Computed values

RPBE predicts that CsRbCl2 in P4/mmm (-1% biaxial strain in the (001) plane) has a theoretical smallest direct gap of 5.261 eV. GW (G0W0 from PBEsol) gives Ga2PAs in No. 156 (at a pressure of 3 GPa) a theoretical smallest direct gap of 1.667 eV. As measured, GaP0.5As0.5 (alloy, F-43m) has a smallest direct gap of 2.04 eV (polycrystal, 1e+17 carriers per cm³, 300 K, electroreflectance). HSE03 predicts that Sc3AlN4 in No. 6 has a theoretical smallest direct gap of 2.592 eV. HSE06@PBE predicts that NaYSeTe in No. 160 (in the unit cell of NaBiSeTe) has a theoretical smallest direct gap of 3.149 eV. LDA gives a sheet of GaS a theoretical smallest direct gap of 2.807 eV. HSE03 predicts that SbInNi2O6 in R3 has a theoretical smallest direct gap of 2.421 eV and a largest spin moment on one atom of 1.683 μB. When it is measured, the ordered moment is 1.89 μB (for Ni, at 1.7 K, by neutron diffraction, on a powder). PW91 gives CdZnTe2 in No. 156 a theoretical smallest direct gap of 0.759 eV. GW (G0W0 from PBE) gives WZ AlAs a theoretical smallest direct gap of 2.467 eV. Experimentally, AlAs (F-43m) has a smallest direct gap of 3.13 eV. GW (G0W0 from LDA) gives cubic SrTiO3 in Pm-3m a theoretical smallest direct gap of 3.761 eV. Experimentally, it has a smallest direct gap of 3.75 eV (perovskite, ellipsometry). PBEsol gives SrGa2As2 in No. 14 (-3% biaxial strain in (001), no Poisson relaxation) (remark: doubtful: the k-points may have missed a band edge, or a crossing of bands) a theoretical smallest direct gap of 1.281 eV. PBEsol gives SrCaAsI in No. 25 a theoretical smallest direct gap of 1.021 eV. HSE06 gives LaScO3 in P3m1 a theoretical smallest direct gap of 5.375 eV. Experiment gives LaScO3 (Pnma) a band gap of 6.0 eV (onset of optical conductivity). SCAN predicts that Al6MoO12 in No. 148 (shear strain of +2.25% between the [11-20] and [1-100] directions) has a theoretical smallest direct gap of 2.796 eV. HSE06 gives CdZnO2 in R-3m a theoretical smallest direct gap of 1.567 eV. PBE gives OsRu3As8 in No. 12 (in the unit cell of OsRu3P8) a theoretical smallest direct gap of 1.024 eV. RPBE gives Cd6S5Se in No. 8 (under biaxial strain of +1% in the (001) plane) a theoretical smallest direct gap of 1.097 eV. HSE06@PBE predicts that Ba2PCl in No. 166 (uniaxially strained by +1.6% along [11-20]) has a theoretical smallest direct gap of 1.820 eV. HSE06 gives Ag2TaNbO6 in No. 146 a theoretical smallest direct gap of 3.285 eV. LDA predicts that ScAlGaN3 in No. 8 has a theoretical smallest direct gap of 3.111 eV. rSCAN predicts that MgO in Fm-3m (+3% uniaxial strain along [111]) has a theoretical smallest direct gap of 4.893 eV. Measurements on unstrained MgO (Fm-3m) find a band gap of 7.8 eV. PBE gives HfTi3O8 in No. 65 (uniaxially strained by -0.75% along [010]) a theoretical smallest direct gap of 2.004 eV. GW (G0W0 from PBE) gives anatase-type ZrO2 a theoretical smallest direct gap of 5.801 eV. When ZrO2 (monoclinic, P21/c) is measured, the smallest direct gap is 5.3 eV (electron energy loss spectroscopy). HSE06@PBE gives Ga8Te3Se3S2 in No. 6 (shear strain of +6.75% between the [100] and [010] directions) a theoretical smallest direct gap of 1.109 eV. PBE gives TiSi2O6 in No. 5 (uniaxially strained by -1.2% along [010]) a theoretical smallest direct gap of 4.193 eV. PBEsol predicts that Ga4AlN5 in No. 119 has a theoretical smallest direct gap of 1.893 eV. Measurements on Al0.2Ga0.8N (alloy, P63mc) find a band gap of 3.81 eV (film, photoluminescence peak). r2SCAN gives a free-standing 2D crystal of Mo2SSe3 a theoretical smallest direct gap of 1.575 eV. HSEsol gives W3MoSe8 in No. 25 a theoretical smallest direct gap of 1.602 eV. HSE03 gives LaTaCl8 in No. 3 a theoretical smallest direct gap of 3.004 eV. LDA predicts that cubic perovskite NaGeI3 (remark: doubtful: the gap is so narrow that the bands may be crossed or inverted) has a theoretical smallest direct gap of 0.087 eV. GW (G0W0 from PBE) predicts that Si3C5 in No. 215 (under biaxial strain of -0.75% in the (001) plane) has a theoretical smallest direct gap of 2.136 eV. HSE06@PBE gives SiO2 in No. 9 (uniaxially strained by -4.5% along [100]) a theoretical smallest direct gap of 7.435 eV. In the lab, unstrained SiO2 (P42/mnm) shows an optical gap of 8.75 eV (single crystal, 290 K, optical absorption threshold). PBE+D3 predicts that Zn4SnGeSi2N8 in No. 1 has a theoretical smallest direct gap of 2.058 eV.